First-principles data

According to rev-vdW-DF2, AlSc2N3 (space group No. 139) has a computed band gap of 0.28 eV.
As measured, SnS (Pnma) has a band gap of 1.08 eV (orthorhombic). According to HSE06@PBE, SnS (space group No. 62) has a computed band gap of 1.05 eV.
In the lab, Al0.40In0.60N (alloy, P63mc) shows an optical gap of 2.3 eV (film, 298 K, apparent gap, high residual carrier concentration, optical transmittance). According to HSE06@PBE, Al2In3N5 (space group No. 8) has a computed band gap of 1.74 eV.
In the lab, bulk PdSb2 (Pa-3) shows a band gap of 0 eV (a metal, no gap). At the DFT (PBEsol) level, the (111) face of PdSb2 (space group No. 205) (7.5 Å thick) shows a computed band gap of 0.00 eV.
At the DFT (PBE) level, Pb4PdFe (space group No. 97) shows a computed band gap of 0.00 eV.
In experiments on bulk PtSn (B8_1, P63/mmc), the band gap is 0 eV (a metal, no gap). According to revPBE, the (11-20) surface of NiAs-type PtSn (space group P63/mmc) (4.1 Å film) has a computed band gap of 0.00 eV.
When Ag2SO4 (Fddd) is measured, the optical gap is 3.86 eV (at room temperature, by diffuse reflectance, on a polycrystalline sample). At the LAK level, the (001) face of orthorhombic Ag2SO4 (15.3 Å thick) shows a computed band gap of 1.67 eV.
According to r2SCAN+D3(BJ), Sr3Ca5 (space group I4/mmm) has a computed band gap of 0.00 eV.
Experimentally, bulk Mg2Ge (Fm-3m) has a band gap of 0.57 eV. According to SCAN, the (111) face of cubic Mg2Ge (11.0 Å thick) has a computed band gap of 0.76 eV.
At the DFT (PBEsol) level, the (11-20) face of AlGaNAs (space group No. 156) (5.3 Å thick) shows a computed band gap of 0.48 eV.
Experimentally, MgCl2 (R-3m) has a band gap of 9.2 eV. According to PBE0, beta-MgCl2 (space group P-3m1) has a computed band gap of 7.47 eV.
At the DFT (LDA) level, Ba2PCl (space group No. 166) shows a computed band gap of 0.83 eV.
At the revPBE level, the (010) face of TiZrHfN3 (space group No. 44) (4.4 Å thick) shows a computed band gap of 0.00 eV.
According to hybrid DFT (HSE06), Sb2Se2Te (space group No. 160) (remark: doubtful: the step to a band edge, which was taken from another method's bands, may not hold here) has a computed band gap of 0.25 eV.
At the PBE+D3(BJ) level, a freestanding sheet of TiZnSb2 (space group No. 160) (1-layer-thick film) shows a computed band gap of 0.23 eV.
At the HSE06@PBE level, the (010) face of SnGeO4 (space group No. 65) (9.8 Å thick) shows a computed band gap of 2.44 eV.
According to DFT (PBEsol), Ga5W2 (space group No. 127) has a computed band gap of 0.00 eV.
At the r2SCAN+D4 level, a freestanding sheet of InAl5TeSe3S2 shows a computed band gap of 2.09 eV.
At the DFT (LDA) level, FeMgB4 (space group No. 191) shows a computed band gap of 0.00 eV.
At the DFT (PBE) level, the (010) face of AlAgSSe (space group No. 9) (4.2 Å thick) shows a computed band gap of 2.71 eV.
According to r2SCAN+D3(BJ), antifluorite Rb2S has a computed band gap of 2.36 eV.
In the lab, bulk Al2Cu3 (δ) shows a band gap of 0 eV (metallic, no gap). According to PBE+D3(BJ), the (001) face of Al2Cu3 (space group No. 12) (8.5 Å thick) has a computed band gap of 0.00 eV.
According to DFT (PBE), a film with its surfaces parallel to the (001) planes of Ru (~9 Å thick, outermost Ru replaced by Ir) has a computed band gap of 0.00 eV.
At the PBE+D3 level, the (001) surface of LiAlO2 (space group P41212) (7.8 Å film) shows a computed band gap of 3.82 eV.
According to DFT (PBE), the (100) face of HfGeO4 (space group No. 65) (6.5 Å thick) has a computed band gap of 1.58 eV.
According to DFT (PBE), the (100) face of WCoP (space group No. 62) (11.6 Å thick) has a computed band gap of 0.00 eV.
At the AM05 level, the (100) face of W4Ti (space group No. 12) (6.5 Å thick) shows a computed band gap of 0.00 eV.
At the hybrid DFT (HSE06) level, ZrSiC2 (space group P3m1) shows a computed band gap of 1.83 eV.
Measurements on bulk GeO2 (hexagonal, quartz type, P3121) find a band gap of 6.6 eV. According to PBE+D3(BJ), the (0001) face of quartz-type GeO2 (5.7 Å thick) has a computed band gap of 1.94 eV.
According to r2SCAN+SOC, Cd3Th (space group No. 194) has a computed band gap of 0.00 eV.
Measurements on SiO2 (phase not stated) find a band gap of 8.95 eV. According to HSE06@PBE, SiO2 (space group R32) has a computed band gap of 7.38 eV.
At the PBE+D3(BJ) level, InAl (space group No. 123) shows a computed band gap of 0.00 eV.